First-principles data

According to DFT-PBEsol, a substitutional zirconium impurity at the niobium site in TiNbCo4Al2 (P-4m2) (substitution level 1/4) has a substitution energy of -0.4 eV.
At the DFT-r2SCAN level, the (0 1 0) BaAuSbTe3 surface (P21/m) (film 4.4 angstroms in thickness) shows an electron affinity of 3.7 eV.
At the SCAN level, a substitutional lithium impurity at the magnesium site (next to 12 Mg) in Mg14CuBi (P-6m2) (substitution level 1/28) (remark: doubtful: it includes the strain energy of another functional's geometry) shows a substitution energy of -0.2 eV.
According to DFT-HSE06, ScGa3Al3N7 (Cm) has a calculated band gap of 4.0 eV.
According to HISS, O substituting for N (site 2 of 4) in Ti4Hf3C3N4 (I4mm) (12.5% O) has a density of states within about 0.4 eV of the Fermi level of 0.233 states/eV per atom.
According to DFT-r2SCAN, Ru substituting for Ir (site 2 of 3) in La2Ir5B4 (Fmmm) (1 in 15) has a density of states within about 0.4 eV of the Fermi level of 0.223 states/eV per atom.
According to DFT-PBEsol, a substitutional phosphorus impurity at the antimony site in a sheet of GeSbTe3 (substitution level 1/8) has a substitution energy of 0.6 eV.
At the v2-sregTM level, Fe substituting for Cu in CuCr2Te4 (I41/amd) (1 in 4) (remark: doubtful) shows a density of states within about 0.4 eV of the Fermi level of 0.400 states/eV per atom, a spin polarisation near the Fermi level of -8.49 % and a net spin moment of the cell of 26.62 μB.
At the TASK level, the (0 0 1) RaPo surface (Fm-3m) (film 14.6 angstroms in thickness) shows a calculated smallest direct gap of 3.208 eV.
According to DFT-PBEsol, AcBr2I (Cmcm) has a volume of 33 Å³/atom.
According to r2SCAN50, a neutral S vacancy in Mg2STe (R3m) (64-atom cell) has a calculated widest gap near the Fermi level of 4.019 eV and a calculated gap between filled and empty levels of 4.019 eV.
At the DFT-PBEsol level, a neutral hydrogen interstitial in CdCrF6 (R-3) (32-atom supercell, referenced to the pure elements) shows a defect formation energy of -1.2 eV.
At the r2SCAN+rVV10 level, Al substituting for Ni (8-fold site) in Hf2IrNi3Si4 (P-4m2) (1 in 12) shows a substitution energy of 0.8 eV.
According to DFT-r2SCAN, BaYCuTe3 (Cmcm) has a lattice constant a of 4.437 Å, a lattice constant b of 14.93 Å and a lattice constant c of 11.43 Å. In experiments on BaYCuTe3 (Cmcm), a = 4.401, b = 14.706, c = 11.287 Å (diffraction, on the paper's own axes).
According to DFT-r2SCAN, a substitutional copper impurity at the cadmium site in Ag2CdSiSe2Te2 (C2) (substitution level 1/4) has a calculated widest gap near the Fermi level of 0.772 eV and a calculated gap between filled and empty levels of 0.000 eV.
At the DFT (LDA) level, the (11-20) InAl3As3Sb surface (P3m1) (film 10.4 angstroms in thickness) shows an ionization energy of 5.1 eV.
At the DFT-r2SCAN level, Sr5Ca (P-62m) shows a bulk modulus of 13 GPa.
According to DFT-r2SCAN, a substitutional copper impurity at the iron site in cubic BaFeO3 (substitution level 1/7) (remark: doubtful: the cells may differ in a second way, such as a distortion that only some of them made, so their differences needn't come from the stated change) has a lattice constant a of 3.960 Å.
According to PET-OMAD-S (machine-learned potential), SrHg2InSb (C2/m) has a shear modulus (Hill average) of 16.17 GPa, a Young's modulus (Hill average) of 43.05 GPa, a highest zone-centre vibration of the computed cell of 146.2 cm⁻¹, a Poisson's ratio (Hill average) of 0.331, a longitudinal speed of sound in a polycrystal of 2.691 km/s and a transverse speed of sound in a polycrystal of 1.351 km/s.
At the DFT-r2SCAN level, K2Rb2CdP2 (R3m) shows a mean electron mass of 0.29 m_e.
At the mBEEF level, a 2D sheet of Pd3V2S8 (P-3m1) (3-layer slab) shows an ionization energy of 7.2 eV.
At the mBEEF level, triclinic CaGe2O5 shows a calculated widest gap near the Fermi level of 3.396 eV and a calculated gap between filled and empty levels of 3.396 eV.
At the rVV10 level, a neutral vacant fluorine site (site 1 of 4) in Ge2OF4 (Cc) (calculated in a cell of 28 atoms) (remark: doubtful: the result may have an error that comes from the set-up or the analysis) shows a largest spin moment on one atom of 0.175 μB.
At the HSEsol level, Ge2Bi2Se5 (Cm) shows a calculated smallest direct gap of 0.716 eV.